Cd5S2Se2Te (R-3m) was studied in PBEsol, where its formation energy per atom equals -0.44 eV per atom.

C40 VSi2 (P6422) was studied in PBE, where its formation energy per atom equals -0.48 eV per atom. In experiments on it, the formation enthalpy is -112 kJ/mol (give or take 0.021, by high-temperature calorimetry).